Calculated properties

When trigonal HfS4Sn (P-3m1, trigonal) is calculated with HSE06+D3(BJ), the theoretical energy gap is 1.92 eV.

When tetragonal Se4TeZn5 (I-4m2, tetragonal) (biaxial ε_∥ = +2%, (100) plane) is calculated with r2SCAN+D4, the theoretical energy gap is 1.34 eV.

We ran AM05 on Al6AsN5 (P31m) and found that its theoretical energy gap is 2.91 eV.

We ran HSE06 on HfTaAlC (P-6m2) and found that its theoretical energy gap is 0.00 eV.

When rhombohedral NiO (nickel oxide) (R-3m, rhombohedral) is calculated with PBEsol+SOC, the theoretical energy gap is 0.70 eV. As measured, it has a band gap of 3.5 eV (4 K, optical reflectivity).

We ran B3PW91 on tetragonal N2PbSi (I-42d, tetragonal) (constrained to the CaSiN2 lattice) and found that its theoretical energy gap is 1.33 eV.

When Mg2ZrO4 (C2/m) is calculated with HSE06, the theoretical energy gap is 5.58 eV.

When tetragonal Ag3Co4Ti (I4/mmm, tetragonal) is calculated with SOGGA, the theoretical energy gap is 0.00 eV.

When tetragonal AgRh2Sc (P4/mmm, tetragonal) is calculated with r2SCAN+rVV10, the theoretical energy gap is 0.00 eV.

When cubic O6Ra2SnZr (Fm-3m, cubic) is calculated with LC-ωPBE, the theoretical energy gap is 11.22 eV.

When NbSi (Pnma) is calculated with PBEsol+DMFT, the theoretical energy gap is 0.00 eV.

We ran SOGGA on tetragonal GaInSb2 (P-4m2, tetragonal) (SL with (m, n) = (3, 3)) and found that its theoretical energy gap is 0.00 eV. As measured, Ga0.5In0.5Sb (alloy, F-43m) has a band gap of 0.43 eV.

When tetragonal Mg2O3Zn (I4/mmm, tetragonal) (uniaxial strain ε = -1.2% along [110]) is calculated with HSE06, the theoretical energy gap is 4.28 eV.

When monoclinic Hf2SSe5Zr (Cm, monoclinic) is calculated with HSE03, the theoretical energy gap is 1.04 eV.

When hexagonal IrNbZn (P-62m, hexagonal) is calculated with HSE12s, the theoretical energy gap is 0.00 eV.

When rhombohedral AlInN2 (R-3m, rhombohedral) (biaxial ε_∥ = +2.4%, (0001) plane) is calculated with PBEsol, the theoretical energy gap is 1.57 eV. Experiment gives Al0.5In0.5N (alloy, wurtzite, P63mc) an optical gap of 2.56 eV (film, sputtered on sapphire, degenerate n-type 10^20-10^21 cm-3, Burstein-Moss shifted).

When MgLaCd2 (R-3m) (on the lattice of MgLaAg2) is calculated with MS-B86bl, the theoretical energy gap is 0.00 eV.

When SnSi2 (I41/amd) (+1.6% biaxial strain in the (110) plane, other dimensions held) is calculated with PBEsol, the theoretical energy gap is 0.00 eV.

When monoclinic GeSe4Sr2 (P21/m, monoclinic) (constrained to the Sr2GeS4 lattice) is calculated with RS-DDH, the theoretical energy gap is 2.26 eV. In experiments on unstrained GeSe4Sr2 (Ama2), the band gap is 2.0 eV (optical).

We ran HSE06 on monoclinic Ba4Cd2PSb3 (Cm, monoclinic) (constrained to the Ba4Zn2Sb3P lattice) and found that its theoretical energy gap is 0.91 eV.

We ran PBE0-1/3 on tetragonal Ag2HgS4Sn (I-42m, tetragonal) and found that its theoretical energy gap is 2.31 eV. Experiment gives Ag2HgS4Sn (orthorhombic) a band gap of 1.38 eV (298 K).

We ran TPSS on SiCl4 (I-43m) and found that its theoretical energy gap is 6.18 eV.

We ran B3PW91 on orthorhombic AlGa2In3N6 (Pmm2, orthorhombic) and found that its theoretical energy gap is 1.98 eV.

When tetragonal O4PtSe (I-4, tetragonal) is calculated with WC, the theoretical energy gap is 1.20 eV.